| compound | space group | case | method | theoretical band gap [eV] | measured |
|---|---|---|---|---|---|
| Hf3Te2 | I4/mmm, no. 139 | +4.5% strain along [100], no Poisson relaxation | r2SCAN+D3(BJ) | 0.00 | - |
| Al5As3Sb2 | R3m, no. 160 | using the Ga5As3Sb2 cell parameters | MS0 | 1.23 | - |
| AlGaB2P4 | Pm, no. 6 | - | PBE0 | 1.85 | - |
| BeCN2 | I-4m2, no. 119 | external pressure of 5 GPa | GW (G₀W₀@HSE06) | 6.55 | - |
| CaGeN | P4/nmm, no. 129 | +3% [001] uniaxial strain | HSE06 | 0.00 | - |
| LuSeF | Cmcm, no. 63 | - | B1WC | 3.43 | - |
| PbHg2ZnTe4 | Pmm2 | - | GW (G₀W₀@r2SCAN) | 0.87 | - |
| PtTiCa2O6 | I4/m, no. 87 | - | SCAN+rVV10 | 1.40 | - |
| AlZnMgBa | F-43m, no. 216 | external pressure of 1.5 GPa | MS-B86bl | 0.00 | - |
| Cd3MgS4 | P-43m, no. 215 | - | WC | 1.47 | - |
| Sn4S7Se | Cm, no. 8 | - | HSE06+D3(BJ) | 1.75 | - |
| GaSbO4 | C2/m | on the lattice of ScSbO4 | HSE06 | 2.20 | - |
| CoCu2SiSe4 | Fmm2, no. 42 | - | PBEsol+DMFT | 1.37 | - |
| TaZr2 | I4/mmm | - | HSE06 | 0.00 | - |
| Al2In4N3Sb3 | P3m1, no. 156 | - | HISS | 0.00 | - |
| IrBa2O4 | I4/mmm, no. 139 | -1% [110] uniaxial strain | HSE06 | 0.00 | IrBa2O4 (I4/mmm): band gap 0.11 eV (film, 295 K, optical absorption edge) |